Calculated properties

r2SCAN predicts that NdCsS2 (No. 194) (remark: 4f moments left out) has a net spin moment of 0.00 μ_B/atom.
r2SCAN predicts that PtRh3LaB (No. 191) has a formation energy from the elements of -0.72 eV atom⁻¹.
r2SCAN predicts that Zn9Cu2La (No. 141) has a formation energy from the elements of -0.29 eV atom⁻¹.
r2SCAN+rVV10 predicts that Na2Hf3Te6 (C2/m) has a net spin moment of 0.00 μ_B/atom.
PBEsol predicts that the (001) surface of Zr3Si (No. 86) has a specific surface energy of 1.94 J/m².
r2SCAN0 gives Ba27O26Se (Fm-3m) (no spin) a D_calc of 5.99 g/cm3.
HSE06 predicts that MoYB4 (No. 55) has a volume per atom of 10.5 A^3/atom. In the lab, it shows a volume of 10.51 Å³/atom (diffraction).
r2SCAN gives Ga11Fe4Mn9 (No. 65) an average energy of a set of vacancies of 0.25 eV.
r2SCAN predicts that GaFe8 (No. 139) has a formation energy from the elements of -0.04 eV atom⁻¹.
r2SCAN gives a neutral C vacancy in Ta3NbC4 (Cmmm) a total magnetic moment difference (cell with one vacancy minus perfect cell) of 0.00 μ_B.
HSE06 gives Ru3TiBa4O12 (No. 166) a computed lowest direct bandgap of 1.45 eV.
HSE06 predicts that CuPtAsS2 (Cmc21) has a computed lowest direct bandgap of 1.09 eV and a computed band gap including spin-orbit coupling of 0.42 eV.
r2SCAN+rVV10 gives KSc4S6 (Cmcm) a net spin moment of 0.00 μ_B/atom.
r2SCAN+rVV10 predicts that the (20-1) surface of Cs2GeSe3 (No. 12) has a specific surface energy of 0.24 J/m².
r2SCAN gives Heusler GaZrNi2 a D_calc of 8.30 g/cm3, a signed distance to the hull of all other phases (positive above) of 69 meV atom⁻¹, an atomisation energy per atom of 4.98 eV atom⁻¹ and a total density of states (TDOS) at E_F of 0.80 per eV per atom.
r2SCAN gives BiZr (No. 63) a formation energy from the elements of -0.48 eV atom⁻¹.
r2SCAN predicts that the (130) surface of AlCo6Mn5 (No. 65) (slab: large) has a meta-GGA (r2SCAN) adsorption energy for *F of -1.414 eV.
r2SCANh predicts that Sn15MnCa16O48 (No. 2) has a volume per atom of 12.1 A^3/atom.
r2SCAN predicts that the (201) surface of Pd8Ge2P (C2/m) (remark: on (201), next to Pd) has a r²SCAN barrier height ΔE‡ for dissociating adsorbed H2O of 1.36 eV, a kinetic barrier to dissociative adsorption of H2O gas with the r2SCAN meta-GGA of 0.86 eV, a r2SCAN energy of H2O fragments coadsorbed on neighboring sites of 0.27 eV and a DFT-r2SCAN transition-state energy for bond cleavage in H2O of 0.857 eV.
r2SCAN gives the (110) surface of cubic Laves phase Al2Ca a vacuum work function of 3.80 eV.
HSE06 predicts that LaAlO3 (Imma) has a computed band-gap energy of 5.13 eV. In experiments on LaAlO3 (amorphous), the band gap is 5.6 eV.
HSE06 predicts that InScTe3 (No. 36) has a computed lowest direct bandgap of 1.27 eV and a computed band gap including spin-orbit coupling of 0.87 eV.
HSEsol gives V2MgO6 (No. 12) a net spin moment of 0.00 μ_B/atom.
PBEsol gives the (201) surface of Ti8CN4 (P-4m2) a specific surface energy of 2.35 J/m².
r2SCAN gives Zr6C2O (No. 58) a computed band-gap energy of 0.00 eV.
r2SCAN+rVV10 gives C6H12O (No. 7) a bulk modulus of 11 GPa.
band alignment (HSE06, as a correction to r2SCAN+rVV10) gives the (001) surface of Bi2O2Se (No. 139) (against: CdTe) (remark: about 1.2 eV less on a face of like energy) a valence-band discontinuity ΔE_v seen by holes from CdTe (HSE06 hybrid functional) of 0.10 eV.
r2SCAN gives YNi2 (Fd-3m) a formation energy from the elements of -0.37 eV atom⁻¹.
r2SCAN predicts that the (116) surface of Pd7MnAs2 (No. 139) has a vacuum work function of 4.80 eV.
r2SCAN predicts that AgCu9 (No. 12) has a volume per atom of 12.1 A^3/atom.
r2SCAN+rVV10 gives a neutral V_Ag center in chalcopyrite InAgSe2 (No. 122) (Ag-rich) a defect formation enthalpy ΔH_f of 0.62 eV.
r2SCAN+rVV10 gives Cu2GaTe3 (Imm2) a volume per atom of 26.0 A^3/atom.